Calculated properties

Experimentally, unstrained Ti (P63/mmc) has a volume of 17.66 Å³/atom (diffraction). Calculations on alpha-titanium (-3.6% isotropic strain within the (0001) plane) with PBEsol yield an atomic volume of 16.0 Å3/atom.

As measured, KAs4O6Br (P6/mmm) has a volume of 17.86 Å³/atom (diffraction). With r2SCAN, we obtain for KAs₄O₆Br (space group P6/mmm, #191) an atomic volume of 18.1 Å3/atom.